Measurements on FeNi3 (Pm-3m) find a volume of 11.14 Å³/atom (diffraction). With PBEsol, we obtain for FeNi$_{3}$ (I4/mmm, No. 139) a volume of 10.6 Å³/atom.
Calculations on Rb$_{2}$PbSn$_{2}$Se$_{4}$ (C2/m, No. 12) with PBEsol+D3 yield a theoretical smallest direct gap of 0.756 eV.
With r²SCAN, we obtain for PdAu$_{6}$In (I4/mmm, No. 139) a volume of 17.5 Å³/atom.
With r²SCAN, we obtain for FeCuGe (Cmcm, No. 63) a density of states within about 0.4 eV of the Fermi level of 0.459 states/eV per atom and a largest spin moment on one atom of 2.731 μB.
With r²SCAN, we obtain for Zn$_{4}$Pd$_{6}$SnPb (C2/m, No. 12) a formation energy of -0.44 eV/atom.
With r2SCAN+D3(BJ), we obtain for C8H4N2O2 (P21/c) an electron effective mass of 2.90 m_e.
With HISS, we obtain for MnRuNi2Al4 (P4/mmm) a theoretical band gap of 0.00 eV.
With PBEsol, we obtain for La$_{3}$CuZrS$_{7}$ (P6$_{3}$, No. 173) (+2.4% (10$\bar{1}$0) biaxial strain, out-of-plane dimension fixed) a theoretical smallest direct gap of 1.951 eV.
With PBEsol, we obtain for ScNbMnFe (P$\bar{4}$3m, No. 215) a density of states within about 0.4 eV of the Fermi level of 0.994 states/eV per atom, a spin polarisation near the Fermi level of -17.93 %, a largest spin moment on one atom of 0.271 μB and an energy relative to the F-43m order of -19.59 meV/atom.
With r²SCAN, we obtain for Ag$_{5}$Al$_{4}$ (P$\bar{1}$, No. 2) (+1.5% strain along [001], no Poisson relaxation) a mean distance to the nearest neighbour of 2.759 Å, a shortest distance from Ag to its first shell of neighbours of 2.742 Å and a longest distance from Ag to its first shell of neighbours of 2.978 Å.
With PET-MAD-S 1.6 (machine-learned potential), we obtain for ZrNb$_{2}$C$_{2}$ (Immm, No. 71) a shear modulus (Hill average) of 121.2 GPa, a Young's modulus (Hill average) of 298.9 GPa, a Poisson's ratio (Hill average) of 0.233, a longitudinal speed of sound in a polycrystal of 7.006 km/s, a transverse speed of sound in a polycrystal of 4.132 km/s and an elastic Debye temperature of 564.4 K.
With r²SCAN, we obtain for Gd2S3-type scandium(III) oxide an energy relative to the Pbca structure of 94.72 meV/atom.
With LDA, we obtain for Y2CBrCl (Cm) (R3m order) (remark: doubtful: it includes the strain energy of another functional's geometry) an energy relative to the P1 order of 0.883 meV/atom.
With r²SCAN, we obtain for TaNbO$_{4}$ (Pmn2$_{1}$, No. 31) a density of states within about 0.4 eV of the Fermi level of 0.416 states/eV per atom.
With MN15-L, we obtain for CoAu$_{3}$ (Pm$\bar{3}$m, No. 221) (cell parameters taken from CoPt$_{3}$) (remark: doubtful) a magnetic moment of 0.51 μB/atom.
Calculations on Rh$_{5}$Sn$_{3}$ (Cmmm, No. 65) with PBEsol yield a bulk modulus of 199 GPa.